With WC, we obtain for AuAlSSe [Pmn2$_1$] an electronic DOS in a window of about ±0.2 eV centered on the Fermi energy of 0.205 states/eV per atom.
With PBE, we obtain for Be$_{12}$Pt [I4/mmm] (under uniaxial strain of +2.25% in the [001] direction) an a-axis lattice constant of 7.228 Å, a unit-cell edge length c of 4.279 Å, a density ρ of 4.505 g/cm^3, an average nearest-neighbour interatomic distance of 2.166 Å, a shortest center-to-vertex distance in the Be coordination polyhedron of 2.107 Å and a longest Be–X distance (X = first-shell neighbor) of 2.644 Å. Experiment gives unstrained Be12Pt (I4/mmm) a density of 4.521 g/cm³ (X-ray density). Experiment gives unstrained Be12Pt (ThMn12 type, I4/mmm) a = 7.237, c = 4.252 Å.
With PET-MAD-S 1.6 (machine-learned potential), we obtain for BaTiO$_3$ [Amm2] (under uniaxial strain of -1.6% in the [100] direction) an atomic volume of 13.0 A^3/atom. In experiments on unstrained BaTiO3 (Amm2), the volume is 12.85 Å³/atom (diffraction).
With PET-OMAD-S (machine-learned potential), we obtain for ordered GaP$_{0.8}$As$_{0.2}$ [R3m] a formation energy per atom of -0.38 eV per atom.
With PBEsol, we obtain for NaI [Fm-3m] (+1.6% biaxial strain in the (110) plane) a total (electronic + ionic) dielectric constant of 7.7. As measured, unstrained NaI (Fm-3m) has a static permittivity of 6.6 (4.2 K).
Calculations on TiSiO$_4$ [Cmmm] (+1.5% equibiaxial strain in (010)) with PET-MAD-S 1.6 (machine-learned potential) yield an atomic volume of 9.3 A^3/atom.
Calculations on Cu2InAlO4 [P-3m1] (+2% biaxial strain in the (10-10) plane) with r²SCAN+D3(BJ) yield a computed VBM–CBM gap of 0.86 eV.
With HSE06@PBE, we obtain for Ga$_3$AlP$_3$As [Cm] ((001) plane strained biaxially by +3%, remaining dimensions unchanged) a computed VBM–CBM gap of 1.61 eV.
With PBEsol, we obtain for ordered Cd$_{0.5}$Zn$_{0.5}$S [P3m1] an atomic volume of 21.9 A^3/atom.
With PBEsol, we obtain for YAgTe$_2$ [P$\bar{4}$2$_1$m] (under uniaxial strain of -2% in the [110] direction) (remark: doubtful) an average electronic part of the relative permittivity of 12.28 and a n$_{avg}$ (long-wavelength limit, mean over directions) of 3.504.
Calculations on NbWMo$_2$Ge$_8$ [Pmmm] (under uniaxial strain of +1% in the [100] direction) with PBE yield an atomic volume of 15.9 A^3/atom.
Calculations on B1 InN (under uniaxial strain of -0.8% in the [001] direction) with MACE-MPA-0 (machine-learned potential) (remark: without LO-TO splitting) yield a highest Γ-point phonon frequency of 247 cm-1. In the lab, InN (F-43m) shows a highest zone-centre phonon of 457 cm⁻¹ (film, Raman scattering).
With LDA, we obtain for NbReS$_4$ [P$\bar{6}$m2] an electronic DOS in a window of about ±0.2 eV centered on the Fermi energy of 0.773 states/eV per atom.
Calculations on LaNi2B2C [I4/mmm] with PBEsol yield a density ρ of 7.050 g/cm^3, an average nearest-neighbour interatomic distance of 1.886 Å, an a-axis lattice constant of 3.746 Å, a unit-cell edge length c of 9.732 Å and an average of the 4 shortest interatomic distances from the La site of 2.649 Å. In experiments on LaNi2B2C (I4/mmm), a = 3.801 Å (298 K).
Calculations on Cd5S2SeTe2 [I-4m2] with PET-OMAD-S (machine-learned potential) yield a Voigt–Reuss–Hill shear modulus of 15.00 GPa, a modulus of elasticity (Hill average) of 40.87 GPa, a second-order elastic constant C$_{11}$ of 76.16 GPa, a second-order elastic constant C$_{12}$ of 30.17 GPa, a second-order elastic constant C$_{13}$ of 43.27 GPa and a second-order elastic constant C$_{33}$ of 59.13 GPa.
Calculations on t-Se with rVV10 yield a lowest optical-branch frequency at the BZ center (negative for an imaginary mode) of 114.4 cm-1.